Calculated properties

## trigonal Zn3In2S6 (#156), +2.4% biaxial strain in the (0001) plane
PBE+D3(BJ) results
atomic volume: 21.9 Å³ per atom
expt.: unstrained Zn3In2S6 (P3m1): volume 22.29 Å³/atom (diffraction)

## CuPt-ordered InGaAs2 (R3m)
MACE-MPA-0 (machine-learned potential) results
atomic volume: 26.8 Å³ per atom

## monoclinic ordered MoS1.75Se0.25 (#8)
PBE+D3(BJ) results
atomic volume: 17.6 Å³ per atom

## monoclinic TaNb2VO10 (#6), at 12 GPa
PET-MAD-S 1.6 (machine-learned potential) results
atomic volume: 12.6 Å³ per atom

## hexagonal Li2AgNbO4 (#187), at 12 GPa
PBEsol results
atomic volume: 11.2 Å³ per atom

## rhombohedral Ho2Mn5Rh6Co6 (#160)
PBE results
atomic volume: 14.0 Å³ per atom

## rhombohedral TiVGe2 (#166)
PET-MAD-S 1.6 (machine-learned potential) results
atomic volume: 16.2 Å³ per atom

## rhombohedral Pb5Sb (#155)
PBEsol results
atomic volume: 29.4 Å³ per atom

## orthorhombic Ta2ReMoS8 (#25)
LDA results
atomic volume: 17.2 Å³ per atom

## orthorhombic Ta2O5 (#55), +2.4% biaxial strain in the (010) plane
MACE-MPA-0 (machine-learned potential) results
atomic volume: 18.1 Å³ per atom
expt.: unstrained Ta2O5 (Pmmm): volume 12.73 Å³/atom (diffraction)

## trigonal GaAlNP (#156), -1% biaxial strain in the (0001) plane
LDA results
atomic volume: 14.4 Å³ per atom

## tetragonal Sr3Ti2ZrO9 (#123), at 8 GPa
PBE results
atomic volume: 12.5 Å³ per atom

## Cd5ZnS3Se3 (P3m1)
Stillinger-Weber (force field) results
atomic volume: 25.2 Å³ per atom

## orthorhombic S (#65)
vdW-DF-cx results
atomic volume: 16.9 Å³ per atom
expt.: S (Fddd): volume 26.15 Å³/atom (293 K, diffraction)

## orthorhombic TaNb3CN3 (#25)
PET-OMAD-S (machine-learned potential) results
atomic volume: 10.8 Å³ per atom

## trigonal ordered In0.125Ga0.625Al0.25Se (#156), +1.5% biaxial strain in the (0001) plane
PBE+D3(BJ) results
atomic volume: 25.7 Å³ per atom

## trigonal HgTe (#154), +0.75% biaxial strain in the (0001) plane
PET-MAD-S 1.6 (machine-learned potential) results
atomic volume: 33.6 Å³ per atom
expt.: unstrained HgTe (F-43m): volume 33.50 Å³/atom (diffraction)

## hexagonal ordered In0.5Ga0.5Te (#187)
PET-OMat-S+D3(BJ) (machine-learned potential) results
atomic volume: 32.5 Å³ per atom

## hexagonal ordered Si0.5Ge0.5 (#194)
r2SCAN results
atomic volume: 17.8 Å³ per atom

## cubic Sr3AsSb (#221), at 2 GPa
revTPSS results
atomic volume: 37.3 Å³ per atom

## trigonal ordered GaSe0.75S0.25 (#156)
MACE-MPA-0+D3(BJ) (machine-learned potential) results
atomic volume: 24.2 Å³ per atom

## Sn3SiGe4 (P3m1), -3.6% biaxial strain in the (11-20) plane
GFN1-xTB (tight binding) results
atomic volume: 26.2 Å³ per atom

## orthorhombic CoAgSn8 (#21)
r2SCAN results
atomic volume: 23.8 Å³ per atom

## monoclinic GeSi2N4 (#6), +1% uniaxial strain along [100]
PET-OMAD-S (machine-learned potential) results
atomic volume: 11.1 Å³ per atom

## Cu2O (Pn-3m)
r2SCAN results
atomic volume: 12.8 Å³ per atom
expt.: volume 12.97 Å³/atom (diffraction)

## HfTa2MoC4 (R3m)
r2SCAN results
atomic volume: 11.2 Å³ per atom

## orthorhombic TiTaO4 (#31)
PET-OMat-S (machine-learned potential) results
atomic volume: 11.5 Å³ per atom

## orthorhombic Co3NiSi8 (#65), -1% uniaxial strain along [100]
PET-OMat-S (machine-learned potential) results
atomic volume: 12.8 Å³ per atom

## monoclinic VNb2TaO8 (#10), -1% biaxial strain in the (100) plane
PBE results
atomic volume: 11.6 Å³ per atom

## NaLi2Bi3S6 (C2/m), +3% biaxial strain in the (010) plane
PBE results
atomic volume: 23.7 Å³ per atom

## rutile WO2 (#136)
WC results
atomic volume: 11.0 Å³ per atom
expt.: WO2 (P21/c): volume 11.09 Å³/atom (diffraction)

## tetragonal LiCdH2 (#123)
r2SCAN results
atomic volume: 11.8 Å³ per atom